Computed values

We ran PET-MAD-S 1.6 (machine-learned potential) on rhombohedral Mg₂BVO₆ [R3, #146] (-4.5% uniaxial strain along [11-20]) and found that its mean atomic volume is 9.3 Å^3/atom.
We ran DFT (PBEsol) on In3Ga2P2As3 [R3m] and found that its mean atomic volume is 24.9 Å^3/atom.
We ran DFT (PBEsol) on cubic SnGe [F4̄3m, #216] and found that its mean atomic volume is 28.6 Å^3/atom.
When CaCu5-type LaCo₅ is calculated with PET-OMat-S (machine-learned potential), the mean atomic volume is 14.5 Å^3/atom. Experimentally, LaCo5 (P6/mmm) has a volume of 14.96 Å³/atom (diffraction).
We ran rev-vdW-DF2 on tetragonal Nb₂RuAg [P4/mmm, #123] and found that its mean atomic volume is 16.6 Å^3/atom.
When orthorhombic ZrSi₃Ge₄ [Pmm2, #25] is calculated with r2SCAN meta-GGA, the mean atomic volume is 23.4 Å^3/atom.
We ran DFT (PBEsol) on hexagonal Mg₂PtHg [P6₃/mmc, #194] and found that its mean atomic volume is 19.4 Å^3/atom.
When hexagonal VN [P6₃mc, #186] is calculated with DFT (PBEsol), the mean atomic volume is 10.4 Å^3/atom. In the lab, VN (Fm-3m) shows a volume of 8.82 Å³/atom (293 K, diffraction).
When monoclinic BaAl₂ZrO₆ [P2₁/m, #11] is calculated with rigid-ion Morse (force field), the mean atomic volume is 13.3 Å^3/atom.
We ran DFT (PBEsol) on trigonal BeGeAs₂ [P3m1, #156] and found that its mean atomic volume is 19.7 Å^3/atom.
When rhombohedral AuAg [R3̄m, #166] (started as CuPt type) is calculated with EAM (force field), the mean atomic volume is 16.8 Å^3/atom.
We ran GFN1-xTB (tight binding) on cubic In₃GaN₄ [P4̄3m, #215] (+3.6% biaxial strain in the (110) plane) and found that its mean atomic volume is 16.8 Å^3/atom.
When CaO is calculated with revPBE+D3(BJ), the mean atomic volume is 13.6 Å^3/atom. Measurements on it find a volume of 13.91 Å³/atom (diffraction).
When rhombohedral Mg₂Cd₃O₅ [R3m, #160] is calculated with SevenNet-0+D3(BJ) (machine-learned potential), the mean atomic volume is 14.7 Å^3/atom.
We ran DFT (PBE) on WMoCo6 [P-6m2] (-1% uniaxial strain along [0001]) and found that its mean atomic volume is 11.5 Å^3/atom.
When monoclinic Ga₂AlSb₃ [Cm, #8] (Imm2 order) is calculated with PET-MAD-S 1.6+D3(BJ) (machine-learned potential), the mean atomic volume is 28.6 Å^3/atom.
We ran SevenNet-l3i5+D3(BJ) (machine-learned potential) on rhombohedral SrAl₂SnO₆ [R32, #155] and found that its mean atomic volume is 10.5 Å^3/atom.
When rhombohedral Sb [R3̄m, #166] (at 4 GPa) is calculated with DFT (PBEsol), the mean atomic volume is 27.7 Å^3/atom. As measured, Sb (R-3m) at ambient pressure has a volume of 30.21 Å³/atom (299 K, diffraction).
We ran DFT (PBE) on orthorhombic NbTaSi₂ [Pmm2, #25] (-2% uniaxial strain along [001]) and found that its mean atomic volume is 15.9 Å^3/atom.
When monoclinic Sn₄S₅Se₃ [Cm, #8] (at 4 GPa) is calculated with PBE+D3(BJ), the mean atomic volume is 21.7 Å^3/atom.
When In2GaAlO6 [Cm] (-1% uniaxial strain along [010]) is calculated with DFT (PBEsol), the mean atomic volume is 11.6 Å^3/atom.
We ran MEAM (force field) on one-dimensional long-period superstructure PdCu₃ [P4/mmm, #123] and found that its mean atomic volume is 12.0 Å^3/atom. When PdCu3 (P4mm) is measured, the volume is 12.61 Å³/atom (diffraction).
We ran DFT (PBEsol) on trigonal FeCoNi [P3m1, #156] (+1.5% uniaxial strain along [0001]) and found that its mean atomic volume is 10.7 Å^3/atom.
We ran PBE+D3(BJ)+U on orthorhombic ZnSiN₂ [Pna2₁, #33] (+1% biaxial strain in the (001) plane) and found that its mean atomic volume is 10.1 Å^3/atom.
We ran SevenNet-0 (machine-learned potential) on tetragonal Rb₃K₃Cu₂O₂ [P4̄m2, #115] and found that its mean atomic volume is 33.4 Å^3/atom.
When trigonal SrBiSbO₆ [P312, #149] (at 20 GPa) is calculated with DFT (PBE), the mean atomic volume is 13.2 Å^3/atom.
When tetragonal TaW [I4₁/amd, #141] is calculated with PET-OMat-S (machine-learned potential), the mean atomic volume is 17.1 Å^3/atom.
When monoclinic Sc₂CoRuO₆ [C2/m, #12] is calculated with SevenNet-l3i5 (machine-learned potential), the mean atomic volume is 11.6 Å^3/atom.
We ran DFT (PBEsol) on Ni4SiGe3 [Pm] (+1% biaxial strain in the (001) plane) and found that its mean atomic volume is 12.9 Å^3/atom.
When trigonal Mg₄SnSiO₈ [P3m1, #156] is calculated with DFT (PBEsol), the mean atomic volume is 11.3 Å^3/atom.
When cubic WSe₃ [Pm3̄m, #221] is calculated with DFT (PBE), the mean atomic volume is 30.1 Å^3/atom.
When Sr2TiNbO6 [P4/mmm] (+1.6% biaxial strain in the (110) plane) is calculated with PET-OMat-S (machine-learned potential), the mean atomic volume is 13.3 Å^3/atom.